formula & space group & case & experiment & functional & remark & result \\
\hline
trigonal HfZrTiSe₆ & P3m1 & - & - & LDA & doubtful: it includes the strain energy of another functional's geometry & heat of formation -1.26 eV per atom \\
monoclinic TiTa₂W₃ & P2/m & - & - & r2SCAN & - & density of states within about 0.2 eV of the Fermi energy 0.891 states/eV per atom \\
Pt₄Tl₂Bi₃I₃ & - & two-dimensional crystal & - & r2SCAN & doubtful & E_vac − E_VBM 4.98 eV \\
monoclinic SnGeSiN₄ & Pm & under uniaxial strain of +1% in the [100] direction, other dimensions fixed & - & PBEsol & - & E_strained − E_unstrained 0.597 meV atom⁻¹; σ_uniaxial (tensile > 0) 1.776 GPa \\
cubic cesium silver antimony chloride & - & under uniaxial strain of -2% in the [001] direction & unstrained Cs2AgSbCl6 (Fm-3m): volume 30.32 Å³/atom (213 K, diffraction) & PBE & - & average volume per atom 31.7 Å^3/atom \\
tetragonal Sr₂FeTeO₆ & I4/m & - & - & r2SCAN & doubtful: it includes the strain energy of another functional's geometry & heat of formation -2.16 eV per atom \\
tetragonal TaVS₈ & P422 & - & - & PET-OMat-S (machine-learned potential) & - & elastic stiffness constant C44 40.62 GPa \\
TiS2 & - & sheet, on the lattice of ZrS2 & - & HSE06 & - & E_vac − E_VBM 6.94 eV \\
trigonal Ge₂Y₂Te₅ & P3̄m1 & - & - & LDA & - & heat of formation -0.79 eV per atom \\
NaCu3O2 & R-3m & at 2.5 GPa & - & r²SCAN+D3(BJ) & - & direction-averaged hole mass mh (harmonic mean) 0.759 mₑ \\
hexagonal magnesium sulphide (MgS) & P6₃mc & P = 4.5 GPa & MgS (cubic, Fm-3m) at ambient pressure: density 2.68 g/cm³ (theoretical density) & PBEsol & - & cell length a 3.915 Å; c lattice constant 25.41 Å; volumetric mass density 2.221 g/cm^3; average distance from each atom to its closest neighbor 2.391 Å; minimum distance from Mg to its nearest neighbors 2.388 Å; maximum first-shell bond length around magnesium 2.396 Å \\
orthorhombic PtNiGe₂ & Pmn2₁ & -1% biaxial strain parallel to (001) & - & r²SCAN+rVV10 & - & density of states within about 0.2 eV of the Fermi energy 0.340 states/eV per atom \\
NbSiO4 & P2 & - & - & r2SCAN & - & average volume per atom 17.3 Å^3/atom \\
orthorhombic In₂AlP₂Sb & Imm2 & - & - & HSE06 & - & calculated smallest valence-to-conduction band gap at the same k-point 0.955 eV \\
monoclinic TaNb₃S₈ & P2/m & - & - & LDA & - & density of states within about 0.4 eV of the Fermi energy 0.485 states/eV per atom \\
monoclinic Hf₄AuCuAl₆ & C2/m & -0.5% biaxial strain parallel to (001) & - & LDA & - & density of states within about 0.4 eV of the Fermi energy 0.653 states/eV per atom \\
chalcopyrite lithium gallium telluride & - & - & band gap 2.31 eV (chalcopyrite) & PBE & - & calculated smallest valence-to-conduction band gap at the same k-point 1.595 eV \\
orthorhombic TiPtSi₄ & Amm2 & - & - & PBEsol & - & heat of formation -0.33 eV per atom \\
tetragonal SrPbSn₂O₆ & P4/mmm & - & - & r2SCAN & doubtful & direction-averaged hole mass mh (harmonic mean) 1.341 mₑ \\
HoNi8Ge3 & C2/c & - & - & PBE & - & average volume per atom 12.9 Å^3/atom \\
InLiO & P4/mmm & +0.8% biaxial strain in the (110) plane & - & PBE & - & density of states within about 0.2 eV of the Fermi energy 0.141 states/eV per atom \\
α-titanium nitride bromide & Pmmn & (001) biaxial strain, ε∥ = +1.5%, ε⊥ = 0 & - & PBE+D3(BJ) & doubtful & electron effective mass m* 0.27 mₑ \\
trigonal Hf₂N₂S & P3̄m1 & - & - & HSE06@PBE & - & calculated bandgap 1.85 eV \\
monoclinic SnGe₃Te₄ & Pm & +3% biaxial strain parallel to (001) & - & rev-vdW-DF2 & - & maximum first-shell bond length around tellurium 3.480 Å; εzz (z normal to the (001) plane) -1.123 % \\